Simulation summary

PET-OMAD-S (machine-learned potential) run on lonsdaleite Si finished: mean atomic volume = 20.0 Å³ per atom; vs expt.: Si (Fd-3m): volume = 20.02 Å³/atom (diffraction)
PBE run on B2 RhY [#221] finished: mean atomic volume = 20.3 Å³ per atom; vs expt.: volume = 19.77 Å³/atom (diffraction)
EAM (force field) run on PtAg [#141] finished: mean atomic volume = 15.2 Å³ per atom
optB86b-vdW run on B1 HfN finished: mean atomic volume = 11.5 Å³ per atom; vs expt.: volume = 11.53 Å³/atom (diffraction)
PBE run on MoRuCo₂ [#123] finished: mean atomic volume = 12.5 Å³ per atom
r²SCAN run on rock-salt NbC [Fm-3m] finished: mean atomic volume = 11.3 Å³ per atom; vs expt.: volume = 11.16 Å³/atom (diffraction)
PBE run on CsRbBr₂ [#123] finished: mean atomic volume = 47.2 Å³ per atom
r²SCAN run on HgF₂ [#225], external pressure of 1.5 GPa finished: mean atomic volume = 14.1 Å³ per atom; vs expt.: HgF2 (Fm-3m) at ambient pressure: volume = 14.17 Å³/atom (diffraction)
PBEsol run on D022 VAl₃ finished: mean atomic volume = 14.4 Å³ per atom
r²SCAN run on α-Sn [Fd-3m], -2.4% uniaxial strain along [110] finished: mean atomic volume = 35.0 Å³ per atom; vs expt.: unstrained Sn (Fd-3m): volume = 34.19 Å³/atom (diffraction)
r²SCAN run on GaAlN₂ [#156] finished: mean atomic volume = 10.9 Å³ per atom
PET-MAD-S 1.6 (machine-learned potential) run on Sn₂GeSi [#115], +3% uniaxial strain parallel to [001] finished: mean atomic volume = 28.4 Å³ per atom
PBEsol run on AlB2-type ScB₂, external pressure of 15 GPa finished: mean atomic volume = 9.2 Å³ per atom; vs expt.: ScB2 (P6/mmm) at ambient pressure: volume = 10.08 Å³/atom (diffraction)
LDA run on half-Heusler ScNiSb [#216] finished: mean atomic volume = 17.7 Å³ per atom
r²SCAN run on β-brass (CuZn) [Pm-3m], at 4 GPa finished: mean atomic volume = 12.1 Å³ per atom; vs expt.: CuZn (Pm-3m) at ambient pressure: volume = 12.77 Å³/atom (diffraction)
LDA run on HfTiSi [#216] (remark: doubtful) finished: mean atomic volume = 19.1 Å³ per atom
PET-MAD-S 1.6 (machine-learned potential) run on MgZnO₂ [#166], +4.5% isotropic strain within the (0001) plane finished: mean atomic volume = 10.1 Å³ per atom
PET-MAD-S 1.6 (machine-learned potential) run on tetragonal GeO₂, external pressure of 1.5 GPa finished: mean atomic volume = 9.3 Å³ per atom; vs expt.: GeO2 (P42/mnm) at ambient pressure: volume = 9.21 Å³/atom (diffraction)
PBEsol run on WMo [#11] finished: mean atomic volume = 15.5 Å³ per atom
MEAM (force field) run on rock-salt TiC [Fm-3m], -1.2% biaxial strain in the (001) plane finished: mean atomic volume = 10.6 Å³ per atom; vs expt.: unstrained TiC (Fm-3m): volume = 10.13 Å³/atom (diffraction)
PET-MAD-S 1.6 (machine-learned potential) run on rhombohedral Sb [#166], external pressure of 1 GPa finished: mean atomic volume = 30.8 Å³ per atom; vs expt.: Sb (R-3m) at ambient pressure: volume = 30.20 Å³/atom (diffraction)
r²SCAN run on TiMo₃Al₂C₂ [#156] finished: mean atomic volume = 13.3 Å³ per atom
optB88-vdW run on Cs₂AgSbCl₆ double perovskite [#225] finished: mean atomic volume = 31.1 Å³ per atom; vs expt.: volume = 30.32 Å³/atom (213 K, diffraction)
PET-OMat-S (machine-learned potential) run on AlBP₂ [#156], -0.5% isotropic strain within the (112̄0) plane finished: mean atomic volume = 16.0 Å³ per atom
RPBE run on Hf [#225] finished: mean atomic volume = 23.1 Å³ per atom; vs expt.: Hf (P63/mmc): volume = 22.38 Å³/atom (diffraction)
PBEsol run on rock-salt ScP finished: mean atomic volume = 18.1 Å³ per atom; vs expt.: volume = 18.74 Å³/atom (diffraction)
optB88-vdW run on alpha-NaFeO2-type KBiS₂ finished: mean atomic volume = 27.9 Å³ per atom; vs expt.: volume = 27.18 Å³/atom (293 K, diffraction)
r²SCAN run on Ni3AgIn2 [P-6m2] finished: mean atomic volume = 16.6 Å³ per atom
MACE-MPA-0 (machine-learned potential) run on AlRu [P63/mmc] finished: mean atomic volume = 14.0 Å³ per atom; vs expt.: AlRu (Pm-3m): volume = 13.39 Å³/atom (diffraction)
SevenNet-0 (machine-learned potential) run on LiO₃Br [#160] finished: mean atomic volume = 17.3 Å³ per atom
r2SCAN+D3(BJ) run on niningerite (MgS) finished: mean atomic volume = 17.2 Å³ per atom; vs expt.: volume = 17.61 Å³/atom (diffraction)
MS2 run on AlB2N3 [I-4m2], +1.6% biaxial strain in the (001) plane finished: mean atomic volume = 7.4 Å³ per atom